First-principles data

LiInO2 [I41/amd], -2% uniaxial strain along [001] / GGA-PBE / softest optical mode frequency at q = 0 (negative if unstable) 134.9 cm-1
In2Ga3As5 [I-4m2] / MACE-MPA-0 (machine-learned potential) (remark: without LO-TO splitting) / highest phonon wavenumber at q = 0 (without LO–TO splitting) 243 cm-1 [measured: In0.4Ga0.6As (alloy, F-43m): highest zone-centre phonon 260 cm⁻¹ (far-infrared reflectivity)]
ScBiFe₂O₆ [R3] / MACE-MPA-0 (machine-learned potential) / softest optical mode frequency at q = 0 (negative if unstable) 111.0 cm-1
ordered Al₀.₅Ga₀.₅P₀.₅As₀.₂₅Sb₀.₂₅ [Cm] / GFN1-xTB (tight binding) / mean atomic volume 23 Å³ per atom
NbP [I4₁md] / optB88-vdW / softest optical mode frequency at q = 0 (negative if unstable) 175.2 cm-1
wurtzite InP [P6₃mc] / PBE+D3(BJ) / mean atomic volume 26 Å³ per atom [measured: InP (F-43m): volume 25.41 Å³/atom (diffraction)]
MoW3O8, sheet / GGA-PBEsol / me* 0.40 m₀
SiO₂ [Ima2], -2% [100] uniaxial strain / GGA-PBEsol / maximum distance from O to its first-shell neighbors 1.623 angstrom